DFT results

Task: estimate the BLYP result for monoclinic Al6WTi (C2/m).
Answer: near-Fermi-level density of states (DOS, window half-width ≈ 0.4 eV) 0.286 states/eV per atom

Task: estimate the DFT-r2SCAN result for orthorhombic silver(I) selenate (Fddd).
Answer: ρ 5.770 g/cm^3, ⟨dNN⟩ 1.861 Å, a-axis length 5.823 Å, unit cell dimension b 11.05 Å, unit-cell edge length c 12.83 Å and avg. distance from Se to its 4 NNs 1.665 Å
In the lab, Ag2SeO4 (Fddd) shows a = 6.053, b = 10.39, c = 13 Å (diffraction, on the paper's own axes).

Task: estimate the optB88-vdW result for hexagonal MoVN2(11-20) surface (P-6m2) (slab thickness = 4.2 Å) (remark: doubtful: it includes the strain energy of another functional's geometry).
Answer: specific surface energy 2.84 J m-2

Task: estimate the DFT-PBE result for a Cu atom occupying a Ti lattice site in monoclinic TiZr2HfO8 (Pm) (on 1 of 4 sublattice sites).
Answer: M_tot per cell 1.008 Bohr magnetons and maximum site-projected spin moment 0.473 Bohr magnetons

Q: What does PBE+D3(BJ) give for a sheet of monoclinic Sn2HfS5Se (Cm) (2L)?
A: The calculated VBM–CBM gap is 0.56 eV.

Task: estimate the rev-vdW-DF2 result for a neutral missing Sn atom (next to 1 Ge and 3 Sn) in trigonal ordered Sn0.5Ge0.25Si0.25 (P3m1) (32 atoms per supercell).
Answer: near-Fermi-level density of states (DOS, window half-width ≈ 0.4 eV) 0.286 states/eV per atom

Task: estimate the DFT-r2SCAN result for TiNbO4 (F222).
Answer: magnetic moment per atom 0.12 Bohr magnetons per atom

Task: estimate the MACE-MPA-0 (machine-learned potential) result for FeCoB2 (Pmn21).
Answer: min. optical phonon freq. at Γ (imag. as negative) 183.9 cm^-1

Task: estimate the DFT-PBE result for a Mg atom occupying a Si lattice site in cubic Si4Ge3C (P-43m) (on 1 of 16 sublattice sites).
Answer: near-Fermi-level density of states (DOS, window half-width ≈ 0.4 eV) 0.202 states/eV per atom

Q: What does DFT-PBE give for L10 GaMn(101) surface (slab thickness = 13.1 Å)?
A: The calculated VBM–CBM gap is 0.00 eV.

Q: What does MACE-MPA-0 (machine-learned potential) give for hexagonal hafnium monosilicide(10-10) surface (P6_3/mmc) (slab thickness = 6.4 Å)?
A: The specific surface energy is 1.33 J m-2.

Q: What does DFT-r2SCAN give for an As atom occupying a Te lattice site (site 2 of 3) in monoclinic PtSTe (Cm) (on 1 of 12 sublattice sites)?
A: The near-Fermi-level density of states (DOS, window half-width ≈ 0.4 eV) is 0.223 states/eV per atom.

Task: estimate the DFT-HSE06 result for Al2CTe (R3m).
Answer: calculated VBM–CBM gap 0.46 eV

Q: What does DFT-PBEsol give for AgCuI2 (P3m1)?
A: The V/N is 29.5 Å^3/atom.

Task: estimate the PET-OMAD-S (machine-learned potential) result for monoclinic BiPd3SbSe2 (C2/m).
Answer: ΔHf -0.39 eV/atom

Task: estimate the HSE06@PBE result for orthorhombic ordered W0.5Mo0.5O3 (Pmn2_1).
Answer: calculated smallest direct gap 3.903 eV

Task: estimate the PBEsol+D3(BJ) result for β-cristobalite silicon(IV) oxide (I-42d).
Answer: calculated widest band gap in the vicinity of the Fermi level 5.917 eV and calculated HOMO-LUMO energy gap ΔEHL 5.917 eV
Measurements on SiO2 (phase not stated) find a band gap of 9.0 eV (indirect).

Q: What does DFT-PBEsol give for monoclinic ScInO3(001) surface (C2/m) (slab thickness = 13.1 Å)?
A: The valence band maximum below the vacuum level is 6.50 eV.

Task: estimate the DFT-PBEsol result for a S atom occupying a N lattice site in orthorhombic Nb2CN (Imm2) (25% S-doped).
Answer: near-Fermi-level density of states (DOS, window half-width ≈ 0.4 eV) 0.450 states/eV per atom

Task: estimate the DFT-PBEsol result for orthorhombic RuMg3C4 (Immm).
Answer: a-axis length 3.409 Å, unit cell dimension b 4.453 Å, unit-cell edge length c 11.64 Å, ρ 4.174 g/cm^3, ⟨dNN⟩ 1.809 Å and minimum interatomic distance 1.348 Å

Task: estimate the DFT-PBE result for Ag substituting for Hf in TiHfO4 (F-43m) (1 in 4).
Answer: M_tot per cell 3 Bohr magnetons and maximum site-projected spin moment 0.879 Bohr magnetons

Q: What does MACE-MPA-0+D3(BJ) (machine-learned potential) give for B20 cobalt monosilicide(001) surface (P2_13) (slab thickness = 8.8 Å)?
A: The specific surface energy is 2.84 J m-2.

Task: estimate the DFT-PBEsol result for the (101) surface of CuO (P42/mmc) (5.0 Å film).
Answer: ⟨dNN⟩ 1.848 Å, film thickness measured between the outermost atomic centers 3.540 Å and minimum interatomic distance 1.824 Å

Task: estimate the DFT-PBEsol result for a neutral missing Pd atom in rhombohedral AuPd (R-3m) (32 atoms per supercell).
Answer: average outward breathing displacement of the defect's nearest neighbours -0.028 Å and maximum host-atom displacement 0.048 Å